Computed values

We ran SevenNet-0 (machine-learned potential) on Hf₂TaWC₄ [No. 12] and found that its volume is 11.6 Å³ per atom.

We ran CHGNet 0.3.0 (machine-learned potential) on RbKC₂O₂ [No. 63] and found that its volume is 17.8 Å³ per atom.

When PtCu2Al4 [C2/m] is calculated with PBEsol, the volume is 14.0 Å³ per atom.

We ran PBEsol on beta-NbPt₃ (at 15 gigapascals) and found that its volume is 14.7 Å³ per atom. When NbPt3 (P21/m) at ambient pressure is measured, the volume is 15.35 Å³/atom (diffraction).